{"compound": "Ga2Al2BAs5", "space_group": "R3m, no. 160", "system": "biaxially strained by +1% in the (10-10) plane", "method": "HSE06 hybrid DFT", "calculated band gap [eV]": 0.76}
{"compound": "MgGa2SnO6", "space_group": "P-3m1, no. 164", "method": "r2SCAN+D3(BJ)", "lattice constant a [Å]": 3.135, "lattice constant c [Å]": 13.55, "density [g/cm³]": 5.450, "mean distance to the nearest neighbour [Å]": 1.922}
{"compound": "ordered In0.4Al0.6P0.8As0.2", "space_group": "R3m, no. 160", "method": "PBE0", "calculated smallest direct gap [eV]": 2.484}
{"compound": "TaW3", "space_group": "Immm, no. 71", "system": "biaxially strained by +1% in the (001) plane", "method": "r2SCAN meta-GGA", "longest distance from Ta to its first shell of neighbours [Å]": 2.794, "strain normal to the (001) plane [%]": -0.900}
{"compound": "ordered Mo0.5W0.5Ge2", "space_group": "Cmmm, no. 65", "system": "external pressure of 9 GPa", "method": "WC", "volume [Å³ per atom]": 14.3}
{"compound": "BeMn2O3", "space_group": "Imm2", "system": "on the lattice of BeZn2O3", "method": "HSE06 hybrid DFT", "calculated band gap [eV]": 1.62}
{"compound": "SiO2", "space_group": "C2221, no. 20", "system": "uniaxial [001] strain of +4.5%, laterally clamped", "observed": "unstrained SiO2 (P42/mnm): optical gap 8.75 eV (single crystal, 290 K, optical absorption threshold)", "method": "HSE06 hybrid DFT", "remark": "doubtful: the cell's symmetry or starting geometry may have kept it from a lower structure", "calculated smallest direct gap [eV]": 7.423}
{"compound": "Sc2SeTe2", "space_group": "R-3m, no. 166", "method": "HSE06 hybrid DFT", "calculated smallest direct gap [eV]": 1.752}
{"compound": "ZrGaSi2", "space_group": "I4/mmm, no. 139", "method": "r2SCAN meta-GGA", "density of states within about 0.2 eV of the Fermi level [states/eV per atom]": 0.528, "mean Fermi velocity [10⁵ m/s]": 5.098}
{"compound": "ordered TiAuIn0.5Ga1.5", "space_group": "Fmmm, no. 69", "method": "HSE06 hybrid DFT", "formation energy [eV per atom]": -0.35}
{"compound": "Li2Zn3Al", "space_group": "R-3m", "method": "vdW-DF2", "volume [Å³ per atom]": 17.9}
{"compound": "BaCa3CdTe5", "space_group": "Cm, no. 8", "method": "r2SCAN meta-GGA", "lowest optical phonon at the zone centre (negative if imaginary) [cm⁻¹]": 33.12}
{"compound": "ordered Ga0.2Al0.8Sb0.2As0.8", "space_group": "Imm2, no. 44", "system": "external pressure of 6 GPa", "method": "HSE06 hybrid DFT", "calculated smallest direct gap [eV]": 1.308}
{"compound": "SrPt2Cu3", "space_group": "P6/mmm, no. 191", "method": "BEEF-vdW", "volume [Å³ per atom]": 17.9}
{"compound": "MnGa", "space_group": "P213, no. 198", "system": "external pressure of 15 GPa", "method": "PBEsol+DMFT", "largest lasting moment of a d shell in the paramagnet [μB]": 2.233, "largest instantaneous moment of a d shell [μB]": 2.808}
{"compound": "LiH", "space_group": "R3m", "method": "BLYP", "calculated band gap [eV]": 3.65}